Computed values

- RuSi2 (space group Fm-3m, No. 225): GGA-PBEsol density 5.849 g/cm³, mean distance to the nearest neighbour 2.438 Å, lattice constant a 5.631 Å, mean distance from the Ru site to its 8 nearest neighbours 2.438 Å
- Al4AsSb3 (space group Cm, No. 8), -1.5% (010) biaxial strain: GLLB-SC mean electron mass 0.32 electron masses
- Mn2STe (space group R-3m): GGA-PBEsol (remark: not the ground state; doubtful: it includes the strain energy of another functional's geometry) energy of formation -0.14 eV per atom
- IrAs (space group P63/mmc, No. 194), constrained to the CoAs lattice: r²SCAN density of states within about 0.2 eV of the Fermi level 0.383 states/eV per atom, mean Fermi velocity 8.919 10⁵ m/s
- wurtzite magnesium telluride: MACE-MPA-0 (machine-learned potential) volume 34.5 Å³ per atom [lab value: volume = 32.42 Å³/atom (diffraction)]
- CaZn6O7 (space group Imm2, No. 44): MACE-MPA-0 (machine-learned potential) shear modulus (Hill average) 33.36 GPa, Young's modulus (Hill average) 91.23 GPa, Poisson's ratio (Hill average) 0.367, longitudinal speed of sound in a polycrystal 5.680 km/s, transverse speed of sound in a polycrystal 2.600 km/s, elastic Debye temperature 370.2 K
- NiAs-type niobium monosulfide: GGA-PBEsol (remark: doubtful: the cell may not be fully relaxed) volume 15.4 Å³ per atom [lab value: volume = 15.42 Å³/atom (diffraction)]
- MnZnTe2 (space group P-3m1, No. 164): GGA-PBE (remark: not the ground state) density of states within about 0.2 eV of the Fermi level 0.414 states/eV per atom, mean Fermi velocity 3.954 10⁵ m/s, spin polarisation near the Fermi level 6.19 %, largest spin moment on one atom 4.158 μB
- Cd3ZnSe2Te2 (space group P3m1, No. 156): SevenNet-0 (machine-learned potential) (remark: without LO-TO splitting) top optical phonon 193 cm⁻¹
- trigonal tellurium, (0001) plane strained biaxially by +2%, remaining dimensions unchanged: GGA-PBE mean distance to the nearest neighbour 2.878 Å, shortest distance from Te to its first shell of neighbours 2.878 Å, longest distance from Te to its first shell of neighbours 2.878 Å
- Ba2CoNiSe4 (space group P4mm, No. 99): GGA-PBE volume 24.5 Å³ per atom
- alpha-SnO (space group P4/nmm), -1% biaxial strain in the (001) plane: rVV10 lowest optical phonon at the zone centre (negative if imaginary) 109.9 cm⁻¹
- YNbO4 (yttrium niobate) (space group P2/c, No. 13), -1% (010) biaxial strain: GGA-PBEsol energy relative to the unstrained cell 2.776 meV/atom, mean in-plane stress, positive in tension -3.481 GPa
- AgCoO2 (silver cobalt oxide) (space group R-3m, No. 166), +1.5% [0001] uniaxial strain, lateral dimensions fixed: GGA-PBEsol calculated smallest direct gap 0.343 eV
- CdMnCl4, sheet, +1.2% biaxial strain in its plane: GGA-PBEsol ionization potential 6.25 eV
- InAlSb2 (space group P-4m2, No. 115), ε_[100] = -0.5%, uniaxial: GGA-PBE hole mass (harmonic mean over directions) 0.060 m_e, energy relative to the unstrained cell 0.236 meV/atom, uniaxial stress, positive in tension -0.327 GPa
- YIn2N3 (space group P-3m1, No. 164): WC energy of formation -0.51 eV per atom
- cubic STO (space group Pm-3m, No. 221), ε_[110] = +1.6%, uniaxial: GGA-PBE volume 12.4 Å³ per atom [lab value: unstrained SrTiO3 (Pm-3m): volume = 11.91 Å³/atom (diffraction)]
- GaIn2N3 (space group Cmcm, No. 63): r²SCAN+rVV10 calculated band gap 0.51 eV
- NaCrO2 (sodium chromite) (space group C2/m, No. 12): SevenNet-l3i5 (machine-learned potential) volume 10.7 Å³ per atom
- HfGeO4 (space group Cmmm): SCAN energy of formation -2.81 eV per atom
- TiFeCoNi (space group Pmm2, No. 25), constrained to the MnFeCoNi lattice: GGA-PBEsol density of states within about 0.2 eV of the Fermi level 1.059 states/eV per atom, mean Fermi velocity 2.349 10⁵ m/s, spin polarisation near the Fermi level 23.47 %, largest spin moment on one atom 1.098 μB
- NaSH (sodium hydrogen sulfide) (space group Pbcm, No. 57): PET-OMAD-S+D3(BJ) (machine-learned potential) energy of formation -0.79 eV per atom [lab value: NaSH (trigonal, R-3m): formation enthalpy = -236 kJ/mol (298 K)]
- Ge2Si (space group I-4m2, No. 119), -2% (110) biaxial strain: LDA energy relative to the unstrained cell 8.293 meV/atom, mean in-plane stress, positive in tension -3.154 GPa